[r²SCAN] AlGaSb2 (P3m1): calculated largest gap near EF = 0.804 eV, calculated energy separation between the highest filled and lowest empty states = 0.804 eV
[GGA-PBE] N3NbTiZr(010) slab (Imm2), film thickness 8.9 Å: surface formation energy = 1.3 J/m²
[GGA-PBEsol] In5Ga3P3Sb5 (Pm): mean atomic volume = 29 Å^3/atom
[HSE06@PBE] HfO3Sn (R-3): calculated VBM–CBM gap = 3.1 eV
[r²SCAN] bcc molybdenum(110) slab, film thickness 6.6 Å: work function = 4.7 eV; vs lab value: work function = 4.95 eV ((110) face)
[GGA-PBE] Al10NbW (P312), point defect V_Al⁰ (site 3 of 5), supercell size: 36 atoms: mean radial displacement of the defect's first coordination shell (positive outward) = -0.022 Å, largest host-atom relaxation distance = 0.133 Å
[GLLB-SC] zinc-blende BeSe (F-43m): calculated VBM–CBM gap = 4.2 eV; vs lab value: band gap = 4.2 eV
[PBE+D3(BJ)] MgO4Zn3(11-20) slab (P3m1), film thickness 8.1 Å: ionization potential = 5.6 eV
[r²SCAN] ilmenite cadmium metastannate: CBM effective mass = 0.20 m0
[r²SCAN] In3NiPd(11-20) slab (P3m1), film thickness 6.7 Å: near-Fermi-level density of states (DOS, window half-width ≈ 0.2 eV) = 0.457 states/eV per atom
[PBE+D4] CsRbO2 (Imm2), (100) surface, 4.2 Å film: CBM depth below vacuum = 1.0 eV
[HSE] alpha-germanium monosulfide, two-dimensional structure, 3 ML: calculated minimum direct energy gap = 2.050 eV; vs lab value: bulk GeS (Pnma): smallest direct gap = 1.6 eV (single crystal, room-temperature absorption)
[rev-vdW-DF2] MoS4Ti (P-6m2), point defect Se_S (next to 3 Mo), site fraction 1/16: near-Fermi-level density of states (DOS, window half-width ≈ 0.4 eV) = 0.233 states/eV per atom
[rigid-ion Morse (force field)] ScAlO3 (R3c): mean atomic volume = 10 Å^3/atom; vs lab value: ScAlO3 (Pnma): volume = 9.30 Å³/atom (293 K, diffraction)
[DFT-LDA] GeSi3TiZr(100) slab (C2), film thickness 8.7 Å: work function = 4.2 eV
[r2SCAN+D3(BJ)] Mg3O5Zn2 (R-3m), point defect F_O (site 3 of 3), site fraction 1/20 (remark: doubtful: it includes the strain energy of another functional's geometry): substitution energy E_sub = 1.7 eV
[GGA-PBEsol] Cd3Hg2Te5(100) slab (I-4m2), film thickness 9.2 Å: ionization potential = 5.1 eV
[PBEsol+D3(BJ)] AlAs2Ga (Pmc2_1) (remark: doubtful: it includes the strain energy of another functional's geometry): formation energy from the elements = -0.3 eV per atom
[GGA-PBEsol] Pt3S2Se4 (C2/m), point defect V_S⁰, supercell size: 27 atoms: near-Fermi-level density of states (DOS, window half-width ≈ 0.4 eV) = 0.297 states/eV per atom
[GGA-PBEsol] Pd2InSb (Pmn21), (100) surface, 5.9 Å film: average nearest-neighbor distance ⟨dNN⟩ = 2.633 Å, extent of the slab's atomic coordinates along the surface normal = 4.082 Å, shortest interatomic contact = 2.606 Å
[GGA-PBEsol] O3Rb2Sn2 (R-3m): formation energy from the elements = -1.5 eV per atom
[DFT-LDA] vanadium diselenide (P-3m1), point defect Vac_V⁰, Se-rich limit, 24-atom supercell (remark: doubtful: it includes the strain energy of another functional's geometry): energy of formation = 1.1 eV
[r2SCAN+rVV10] GaAl3O6 (R3), Pb substituting for Al (site 2 of 3), 1 in 12: calculated largest gap near EF = 2.296 eV, calculated energy separation between the highest filled and lowest empty states = 0.413 eV; vs lab value: GaAl3O6 (alloy, R-3c): band gap = 7.88 eV (film, XPS energy-loss onset)
[GGA-PBE] rutile iridium dioxide(100) slab, film thickness 11.2 Å (remark: doubtful: it includes the strain energy of another functional's geometry): surface formation energy = 2.0 J/m²
[PBE0@PBE] layered hexagonal aluminum nitride(10-10) slab, film thickness 17.2 Å: calculated minimum direct energy gap = 3.742 eV; vs lab value: AlN (F-43m): smallest direct gap = 5.93 eV (film, spectroscopic ellipsometry)
[GGA-PBEsol] MoSi4Ti(001) slab (P2/c), film thickness 8.9 Å: surface formation energy = 2.1 J/m²
[GGA-PBE] CGeSi2 (P3m1): near-Fermi-level density of states (DOS, window half-width ≈ 0.4 eV) = 0.218 states/eV per atom
[PET-OMat-S (machine-learned potential)] B4NbY (Pmmm), point defect Y_Nb⁰, 24-atom supercell, referenced to the pure elements: energy of formation = 0.6 eV
[GGA-PBE] NiPtSi (I-4m2), point defect Ni_Si⁰, 24-atom supercell, referenced to the pure elements: energy of formation = 2.3 eV
[r²SCAN] Cu3InO6Sc2 (C2/m) (remark: doubtful): directionally averaged hole effective mass (harmonic mean) = 2.541 m0
[GGA-PBE] MoTaW (Cmmm): mean atomic volume = 17 Å^3/atom
[r²SCAN] PbSe2Ta(11-20) slab (P-6m2), film thickness 3.5 Å (remark: doubtful): near-Fermi-level density of states (DOS, window half-width ≈ 0.2 eV) = 0.432 states/eV per atom